- ScZrTi6N8 (Fm-3m): r2SCAN meta-GGA bulk elastic modulus 276 GPa
- NbN (P-62m): DFT (PBEsol) bulk elastic modulus 306 GPa; vs measured: NbN (hexagonal epsilon-NbN, P63/mmc): bulk modulus = 373.3 GPa (ceramic, 300 K, ultrasonic interferometry)